Calculated properties

* zircon-type LuPO4: PBEsol+D3(BJ) atomic volume 11.3 Å³/atom; vs experiment: volume = 11.45 Å³/atom (diffraction)
* rock-salt HfN (space group Fm-3m), +1.6% uniaxial strain along [111]: HSE06 atomic volume 11.6 Å³/atom; vs experiment: unstrained HfN (Fm-3m): volume = 11.53 Å³/atom (diffraction)
* FePdPt2 (space group No. 123), -1.5% uniaxial strain along [110]: HSE06 atomic volume 14.5 Å³/atom
* FrNa2AsSe4 (space group I-42m): LDA atomic volume 30.4 Å³/atom